MgScGaO4 [No. 160], (11-20)-oriented surface, 8.2-Å-thick slab by r2SCAN (remark: doubtful: the cells may differ in a second way, such as a distortion that only some of them made, so their differences needn't come from the stated change) -> electron affinity 2.3 eV
GaIn3O6 [No. 146], point defect Ge_Ga, substitution level 1/4 by rSCAN (remark: doubtful: it includes the strain energy of another functional's geometry) -> substitution energy 1.7 eV
PtNi2Cu2Al5 [No. 156], point defect V_Al^{0} (next to 6 Al, 1 Cu and 4 Ni), 30 atoms/cell by PBE -> density of states within about 0.4 eV of the Fermi level 0.393 states/eV per atom
Hf2TiCN2 [P-3m1], neutral Hf vacancy, 24-atom cell, from the pure elements by PBE -> formation energy 5.3 eV
CsLiBrCl [No. 129] by revPBE+D3(BJ) -> mean electron effective mass 0.40 electron masses
Ta2CS [No. 166], (11-20)-oriented surface, 14.6-Å-thick slab by PBEsol -> mean distance to the nearest neighbour 2.252 Å, distance between the film's outermost nuclei 13.16 Å, shortest distance between two atoms 2.086 Å
LiIn [No. 221], (110)-oriented surface, 18.9-Å-thick slab by PBEsol -> density of states within about 0.2 eV of the Fermi level 0.325 states/eV per atom
GaAl3O6 [No. 146], point defect F_O (site 1 of 2), substitution level 1/24 by PBEsol -> substitution energy 2.7 eV
GaAl3N3P [No. 156], (11-20)-oriented surface, 6.6-Å-thick slab by PBE -> ionization potential 5.0 eV
InGaAs2 [No. 156], point defect Ga_As^{0} (next to 1 Ga and 3 In), 32 atoms/cell by PBEsol -> calculated gap between filled and empty levels 0.000 eV
Pb2ZrTiO6 [No. 99] by r2SCAN -> volume 14 Å³ per atom
NiCu2 [Immm] by PBE -> mean Fermi velocity 4.769 10⁵ m/s
orthorhombic SnSe [No. 62], two-dimensional crystal, thickness of 3 layers by HSE06@PBE -> ionization potential 4.7 eV [experimental value: SnSe (orthorhombic (GeS-type, Pnma)): ionisation energy = 4.92 eV ((100) face, XPS secondary cut-off)]
HfSnSi2O8 [No. 119], point defect V_O^{0} (3-fold site), 36-atom supercell, referenced to the pure elements by PBEsol -> formation energy 5.2 eV
W4Se5Te3 [No. 6], vanadium-for-W substitution (site 2 of 4), substitution level 1/8 by rVV10 -> substitution energy -0.5 eV
CdO [P42/mnm], (001) surface, 7.2 Å film by PBEsol -> calculated band gap 0.6 eV [experimental value: bulk CdO (Fm-3m): optical gap = 2.1 eV (mostly optical data, may exceed electronic gap)]
MgCdZnO3 [No. 156] by PBEsol -> calculated band gap 1.1 eV
In2O3 [No. 61] by r2SCAN -> lattice constant a 5.515 Å, lattice constant b 5.700 Å, lattice constant c 15.95 Å
TiSSe [No. 156], two-dimensional crystal, thickness of 4 layers by PBE (remark: doubtful) -> work function 5.5 eV
Sb2AsS2 [C2/m], neutral As interstitial, 30-atom cell, from the pure elements by r2SCAN -> formation energy 2.4 eV
TiWN [No. 156], point defect O_i^{0}, 27 atoms/cell by PBE -> density of states within about 0.4 eV of the Fermi level 0.463 states/eV per atom
Al3GaN2As2 [No. 42] by WC -> density of states within about 0.4 eV of the Fermi level 0.160 states/eV per atom
HfTiN2 [No. 123], point defect C_N (next to 2 Hf and 4 Ti), doped with 6.25% carbon by PBEsol -> density of states within about 0.4 eV of the Fermi level 0.379 states/eV per atom
beta-SiC by PBEsol -> shear modulus (Hill average) 185.5 GPa, Young's modulus (Hill average) 435.5 GPa, elastic constant C11 389.6 GPa, elastic constant C12 139.3 GPa, elastic constant C44 241.5 GPa, Poisson's ratio (Hill average) 0.174 [experimental value: shear modulus = 192 GPa (zinc blende (3C, beta), quoted earlier experiment), Young's modulus = 470 GPa (sphalerite), C11 = 390 GPa (cubic), C12 = 142 GPa (zinc blende (3C, beta), quoted earlier experiment), C44 = 256 GPa (zinc blende (3C, beta), quoted earlier experiment), Poisson's ratio = 0.17 (3C, 298 K, isotropic aggregate average from single-crystal elastic constants)]
PbS [No. 186], (11-20)-oriented surface, 8.2-Å-thick slab by PBEsol -> ionization potential 4.5 eV [experimental value: PbS (Fm-3m): ionisation energy = 5 eV (photoemission threshold)]
Pb2SSe [R-3m], (11-20) surface, 8.5 Å film by HSE06 -> electron affinity 3.2 eV
Au6Cu [No. 166], point defect V_Cu^{0}, supercell size: 28 atoms, chemical potential limit: Cu-rich by PBE -> formation energy 0.6 eV
W2Si3Ge [No. 38], (010)-oriented surface, 6.9-Å-thick slab by PET-MAD-S 1.6 (machine-learned potential) -> surface energy 2.0 J/m²
Ge5STe4 [Cm], (010) surface, 4.1 Å film by HSE06@PBE -> electron affinity 3.8 eV
beta-InSe [No. 194], two-dimensional crystal, thickness of 3 layers by PET-OMat-S+D3(BJ) (machine-learned potential) -> cleavage energy 0.3 J/m²
cubic BaF2, point defect V_Ba^{0}, 24 atoms/cell by PBE -> mean outward shift of the defect site's first shell of neighbours 0.307 Å, largest shift of a host atom 0.307 Å
BaPd2P2 [No. 123] by rSCAN -> density of states within about 0.4 eV of the Fermi level 0.290 states/eV per atom